First-principles data

1. CoNiSn<sub>4</sub> (space group R-3m, no. 166): PET-OMat-S (machine-learned potential) energy of formation -0.1 eV per atom
2. LiHfPtIn (space group F-43m, no. 216): DFT-PBEsol (remark: without LO-TO splitting) top optical phonon 377 cm⁻¹
3. Y2CuSn (space group P4/mmm): DFT-r2SCAN resistivity times mean free path, ρλ (in the basal plane) 14.98 10⁻¹⁶ Ω m², resistivity times mean free path, ρλ (along c) 16.69 10⁻¹⁶ Ω m²
4. In<sub>5</sub>P<sub>2</sub>AsSb<sub>2</sub> (space group R3m, no. 160): DFT-PBEsol (remark: without LO-TO splitting) top optical phonon 305 cm⁻¹
5. KYSe<sub>2</sub> (space group P-3m1, no. 164): RPA@r2SCAN energy of formation -2.0 eV per atom
6. Cs<sub>2</sub>LiSb (space group F-43m, no. 216): DFT-HSE06 energy of formation -0.3 eV per atom
7. TaV<sub>2</sub>Mo<sub>5</sub> (space group I4/mmm, no. 139): DFT-r2SCAN resistivity from phonons at 300 K (in the basal plane) 5.155 μΩ cm, resistivity from phonons at 300 K (along c) 5.244 μΩ cm, electron-phonon coupling constant λ 0.260, electrons' mean free path at 300 K 15.70 nm
8. Sc2TiN2 (space group Immm), on the lattice of Sc2ZrN2: DFT (LDA) density of states within about 0.2 eV of the Fermi level 0.638 states/eV per atom
9. ZnRuGa (space group Pmmm): DFT (LDA) volume 16 Å³ per atom
10. Zn<sub>2</sub>GeSiN<sub>4</sub> (space group Pm, no. 6): DFT-r2SCAN volume 11 Å³ per atom
11. BaSrZnSi (space group R3m): PET-OMat-S (machine-learned potential) elastic constant C44 1.52 GPa, Poisson's ratio (Hill average) 0.343
12. NiAs-type TiAs (space group P63/mmc): vdW-DF3-opt1 density of states within about 0.2 eV of the Fermi level 0.808 states/eV per atom, mean Fermi velocity 2.965 10⁵ m/s
13. NbSi (space group Pnma, no. 62): r2SCAN-L volume 15 Å³ per atom
14. CClN (space group Pmmn, no. 59), at 3 GPa: PET-OMAD-S+D3(BJ) (machine-learned potential) (remark: without LO-TO splitting) top optical phonon 2232 cm⁻¹ [observed: CClN (Pmmn) at ambient pressure: highest zone-centre phonon = 2210 cm⁻¹ (polycrystal, 78 K, Raman)]
15. MnFe2Co3 (space group P4/mmm): MEAM (force field) elastic constant C44 133.2 GPa, Poisson's ratio (Hill average) 0.350, longitudinal speed of sound in a polycrystal 5.931 km/s, transverse speed of sound in a polycrystal 2.849 km/s, elastic Debye temperature 421.8 K
16. MgHfGeO<sub>5</sub> (space group Cmc2<sub>1</sub>, no. 36): DFT-HSE06 (remark: doubtful: it includes the strain energy of another functional's geometry) energy of mixing from MgGe2O5 and MgHf2O5 in the Cmcm structure 37.65 meV/atom